DFT results

Q: What does PBEsol give for the (0 0 1) facet of RuNi$_2$Cu$_2$ (C2/m) (d$_{slab}$ = 8.1 Å)?
A: The surface formation energy is 2.1 J/m².

Q: What does HSEsol give for FeSi-type RuSi (P213) (remark: doubtful: the step to a band edge, which was taken from another method's bands, may not hold here)?
A: The theoretical largest energy gap near the Fermi level is 0.973 eV and the theoretical energy gap between occupied and unoccupied states is 0.973 eV.
When it is measured, the band gap is 0.26 eV (electrical transport).

Q: What does PBE give for Ga$_4$AlAs$_2$PSb$_2$ (Cm)?
A: The mean bond length at the As site for 4-fold coordination is 2.508 Å and the mean bond length at the P site for 4-fold coordination is 2.428 Å.

Q: What does PBE give for the (0 1 0) facet of In$_3$GaN$_4$ (Cm) (d$_{slab}$ = 8.7 Å)?
A: The ionization potential is 5.4 eV.